Calculated properties

PBEsol predicts that La2AgCuSi2 in P-6m2 (-0.8% uniaxial strain along [0001]) has a lattice constant a of 4.252 Å, a lattice constant c of 8.334 Å, a density of 6.430 g/cm³, a mean distance to the nearest neighbour of 2.696 Å, a shortest distance from Si to its first shell of neighbours of 2.455 Å and a longest distance from Si to its first shell of neighbours of 2.455 Å. mBJ predicts that ordered MgS0.25Se0.25Te0.5 in P3m1 has a mean electron mass of 0.31 electron masses. WC gives CaCdPb in P-62m (remark: doubtful: it includes the strain energy of another functional's geometry) an energy of formation of -0.45 eV per atom. SevenNet-0 (machine-learned potential) predicts that ordered Ge0.25Si0.75 in P3m1 (+2% biaxial strain in the (10-10) plane, other dimensions held) has a lowest optical phonon at the zone centre (negative if imaginary) of 115.0 cm⁻¹. revPBE+D3(BJ)+SOC gives AgAl in P-6m2 (+0.8% biaxial strain in the (0001) plane) a calculated band gap of 0.00 eV. PBE gives ordered In0.5Ga0.5P0.5As0.5 in R3m (-0.75% uniaxial strain along [11-20]) an energy relative to the unstrained cell of 0.425 meV/atom and a uniaxial stress, positive in tension of -0.693 GPa. r2SCAN gives IrCoNiSi6 in Imm2 (remark: doubtful: it includes the strain energy of another functional's geometry) an energy of formation of -0.46 eV per atom. PBEsol predicts that beta-NaGaO2 has a density of 3.923 g/cm³, a mean distance to the nearest neighbour of 1.956 Å, a lattice constant a of 5.533 Å, a lattice constant b of 7.187 Å, a lattice constant c of 5.309 Å and a mean distance from the Na site to its 4 nearest neighbours of 2.306 Å. In experiments on it, the density is 3.91 g/cm³ (β-NaFeO2 type) and a = 5.498, b = 7.206, c = 5.298 Å (diffraction, on the paper's own axes). MACE-MPA-0 (machine-learned potential) gives YSbSe3 in Immm (remark: doubtful: it relaxed to a cell whose proportions differ from the given one's by over 8%; without LO-TO splitting) a top optical phonon of 178 cm⁻¹. PBE predicts that Co5Cu3 in P-6m2 has an energy of formation of 0.04 eV per atom. PBEsol predicts that D022 TaAl3 has a volume of 15.6 Å³ per atom. Experimentally, TaAl3 (I4/mmm) has a volume of 15.75 Å³/atom (293 K, diffraction). PET-MAD-S 1.6 (machine-learned potential) gives skutterudite LaRu4P12 (-1% biaxial strain in the (001) plane) an energy relative to the unstrained cell of 2.956 meV/atom and a mean in-plane stress, positive in tension of -3.126 GPa. PBE0 predicts that SnPtS4 in P-3m1 (+1.5% biaxial strain in the (0001) plane) has a calculated band gap of 1.76 eV. rev-vdW-DF2 predicts that BN in Fmm2 (-1% uniaxial strain along [010]) (remark: without LO-TO splitting) has a top optical phonon of 1342 cm⁻¹. As measured, unstrained BN (hexagonal, P63/mmc) has a highest zone-centre phonon of 1370 cm⁻¹ (Lorentz oscillator parameters from literature infrared data). PBE predicts that ordered Hf1.5Zr0.5N in Amm2 has a longest distance from Hf to its first shell of neighbours of 2.251 Å. PBE gives ordered NaCaAs0.5Sb0.5 in P4mm a volume of 32.9 Å³ per atom. LAK predicts that YAlO3 in Imma has a mean electron mass of 0.81 electron masses. SevenNet-0 (machine-learned potential) gives PdCd2 in I4/mcm an energy of formation of -0.32 eV per atom. PET-OMat-S (machine-learned potential) predicts that ordered Sn0.75Si0.25O2 in Pmmm (+2% biaxial strain in the (010) plane) has a volume of 11.9 Å³ per atom. PBE predicts that BC2P in P2221 has a volume of 8.3 Å³ per atom. PBE gives In2Ga3AlN6 in P3m1 (-0.8% biaxial strain in the (11-20) plane) a mean electron mass of 0.11 electron masses. PBE gives a 2D sheet of WS2 (+1% biaxial strain in its plane) an ionization potential of 5.68 eV. LDA gives ordered Sn0.125Si0.875 in P-43m (+1% biaxial strain in the (001) plane, other dimensions held) an energy relative to the unstrained cell of 2.634 meV/atom and a mean in-plane stress, positive in tension of 1.918 GPa. PW91 gives CsCl-type LiHg in Pm-3m a density of states within about 0.2 eV of the Fermi level of 0.286 states/eV per atom and a mean Fermi velocity of 12.13 10⁵ m/s.